DFT-r2SCAN predicts that chalcostibite copper antimony disulphide in Pnma, #62 ([100] axis strained uniaxially by -1.5%) has a V/N of 21 Å³ per atom. In experiments on unstrained CuSbS2 (Pnma), the volume is 20.70 Å³/atom (diffraction).